CuInSiS4 (I-4) was studied in the study of doping limits (r2SCAN, against HSE06's band edges), where its p-type doping limit above the VBM equals 0.39 eV, its n-type doping limit below the CBM equals 0.73 eV and its lower of the two doping limits, each measured into the gap from its band edge equals 0.39 eV.
In experiments on ThTi2O6 (C2/m), the formation enthalpy is -3097 kJ/mol (298 K, oxide melt drop solution calorimetry). ThTi2O6 (C2/m) was studied in hybrid DFT (HSE06), where its formation energy equals -3.5 eV per atom.
BiIn3O6 (Ia-3) was studied in DFT (r2SCAN), where its net spin moment equals 0.0 Bohr magnetons per atom.
tantalum nitride (Ta$_{30}$N$_{49}$) (Cm) was studied in DFT (r2SCAN), where its formation energy equals -1.3 eV per atom.
intermetallic Ni$_{5}$Zn$_{3}$In$_{2}$ (C2/m) was studied in DFT (r2SCAN), where its density equals 9.15 g/cm3, its energy relative to competing phases equals 78 meV per atom, its cohesive energy equals 3.41 eV per atom and its Fermi-level density of states equals 0.47 per eV per atom.
Within DFT (r2SCAN), LiSbO$_{3}$ (lithium metaantimonate) (Pnna) is found to have a shear modulus G of 71 GPa and a Young's modulus of elasticity of 177 GPa.
Within DFT (r2SCAN), TiNbFe$_{2}$CoSi (Cmc2$_{1}$) is found to have a bulk modulus B of 182 GPa.
intermetallic Y$_{5}$Co$_{3}$ (Cmcm) was studied in DFT (r2SCAN), where its shear modulus G equals 27 GPa and its Young's modulus of elasticity equals 68 GPa.
BiV$_{4}$O$_{8}$(AsO$_{4}$)$_{3}$ (P$\bar{4}$) was studied in r2SCAN+rVV10, where its shear modulus G equals 29 GPa and its Young's modulus of elasticity equals 73 GPa.
potassium zinc phosphide (KZnP) (P6$_{3}$/mmc) was studied in DFT (r2SCAN), where its formation energy equals -0.6 eV per atom.
Within DFT (r2SCAN), TaWCoBi (Cmcm) is found to have a calculated E$_{g}$ of 0.0 eV.
Within PBE0, magnesium nickel tantalum oxide (MgNiTa$_{4}$O$_{12}$) (Cmmm) is found to have a formation energy of -2.8 eV per atom.